Cd2Nb2O7 (Fd-3m): theory against experiment

Lattice constant a
- calculated, r²SCAN: 10.39 Å
- calculated, GGA-PBE: 10.49 Å
- calculated, GGA-PBEsol: 10.37 Å
- expt.: 10.372 Å (cubic, romeite type)

Density
- calculated, GGA-PBEsol: 6.226 g/cm³
- calculated, r2SCAN+rVV10: 6.25 g/cm³
- calculated, HSEsol: 6.37 g/cm³
- calculated, r2SCANh: 6.24 g/cm³
- calculated, r²SCAN: 6.19 g/cm³
- calculated, GGA-PBE: 6.022 g/cm³
- calculated, HSE: 6.22 g/cm³
- expt.: 6.28 g/cm³ (cubic, 298 K)
- expt.: 6.2 g/cm³ (cubic)

Volume
- calculated, MACE-MPA-0 (machine-learned potential): 13.44 Å³/atom
- calculated, WC: 12.73 Å³/atom
- calculated, r2SCAN+rVV10: 12.63 Å³/atom
- calculated, GGA-PBEsol: 12.67 Å³/atom
- calculated, PET-OMat-S+D3(BJ) (machine-learned potential): 13.14 Å³/atom
- calculated, HSE: 12.69 Å³/atom
- calculated, r²SCAN: 12.74 Å³/atom
- calculated, HSEsol: 12.39 Å³/atom
- calculated, r2SCANh: 12.64 Å³/atom
- calculated, PET-OMAD-S+D3(BJ) (machine-learned potential): 12.46 Å³/atom
- calculated, GGA-PBE: 13.1 Å³/atom
- expt.: 12.67 Å³/atom (diffraction)